Simulation summary

1. MgRh5 (P-62m, #189), -1% equibiaxial strain in (0001): r2SCAN meta-GGA volume 13.9 Å³ per atom
2. Ta6IrPd (I4/mmm): HSE06 hybrid DFT volume 17.1 Å³ per atom
3. ordered Ba0.5Ca0.5N2 (C2, #5), -3% equibiaxial strain in (001): PET-OMat-S (machine-learned potential) volume 15.7 Å³ per atom
4. CaPdSiN (P4/nmm, #129): TPSS volume 15.8 Å³ per atom
5. orthorhombic PtSi (Pnma), -1% uniaxial strain along [001]: MACE-MPA-0 (machine-learned potential) volume 15.1 Å³ per atom [expt.: unstrained PtSi (Pnma): volume 14.79 Å³/atom (diffraction)]
6. ScTiAg (P4/nmm, #129): DFT-LDA volume 17.8 Å³ per atom
7. ordered LiInSe0.5S1.5 (C2, #5): DFT (PBEsol) volume 23.2 Å³ per atom
8. SrCd2N2 (P-3m1, #164): PET-OMAD-S (machine-learned potential) volume 16.2 Å³ per atom
9. Ca2RhSi (Amm2, #38): PET-OMAD-S (machine-learned potential) volume 23.2 Å³ per atom
10. CsCaP (P4/nmm), +0.5% biaxial strain in the (001) plane: r2SCAN+D4 volume 34.8 Å³ per atom
11. Ti4IrAg (P4/mmm): r2SCAN+SOC volume 16.3 Å³ per atom
12. CaAg2In (I4/mmm, #139): HSE06 hybrid DFT volume 22.0 Å³ per atom